* FePdNi6 (P4/mmm): PET-OMat-S (machine-learned potential) G_VRH 86.34 GPa, Young's modulus (Voigt–Reuss–Hill average) 224.4 GPa, elastic constant C11 254.4 GPa, elastic constant C12 155.3 GPa, elastic constant C13 150.0 GPa, elastic constant C33 260.9 GPa
* B2NP (P-6m2): rVV10 elastic constant C44 7.10 GPa
* Cr3Ge (Pm-3n): MACE-MPA-0 (machine-learned potential) E_form -0.11 eV/atom
* InSn (P63/mmc): PET-MAD-S 1.6 (machine-learned potential) atomic volume 28.9 A^3/atom
* Li4GeCO6 (C2), at 12 GPa: mBJ directionally averaged hole effective mass (harmonic mean) 1.886 m₀
* L12 PdCo3: DFT (PBEsol) elastic Debye temperature θD 479.6 K
* TiAgAl2 (Fm-3m): PET-OMat-S (machine-learned potential) compression modulus 98 GPa
* 4Hb-TaSe2 (P63/mmc), -2.4% biaxial strain in the (0001) plane: PBE+D3(BJ) atomic volume 20.0 A^3/atom [experiment: unstrained TaSe2 (P63/mmc): volume 21.75 Å³/atom (diffraction)]
* Pd7Ga3 (C2/m): DFT (r2SCAN) lattice constant a 13.62 Å, lattice parameter b 4.067 Å, c lattice constant 5.478 Å, mass per unit volume 10.81 g cm⁻³, nearest-neighbor distance averaged over all atoms 2.538 Å, lattice angle β of the conventional cell 105.1 degrees [experiment: a = 13.595, b = 4.055, c = 5.443 Å (powder XRD, on the paper's own axes)]
* Sc4In2GaAlN8 (Cm), +4.5% uniaxial strain parallel to [010]: DFT (PBEsol) lattice constant a 20.25 Å, lattice parameter b 3.295 Å, c lattice constant 5.414 Å, mass per unit volume 5.694 g cm⁻³, nearest-neighbor distance averaged over all atoms 2.132 Å, min. N–1NN distance 2.043 Å
* alpha-Si3N4, +1% biaxial (0001) strain at constant perpendicular cell length: GFN1-xTB (tight binding) electron effective mass m* 0.83 m₀ [experiment: Si3N4 (amorphous): electron mass 0.5 m_e (film, approximate value)]
* ilmenite-type CdSnO3: DFT (PBEsol) (remark: without LO-TO splitting) maximum zone-center phonon frequency (no LO-TO splitting) 596 1/cm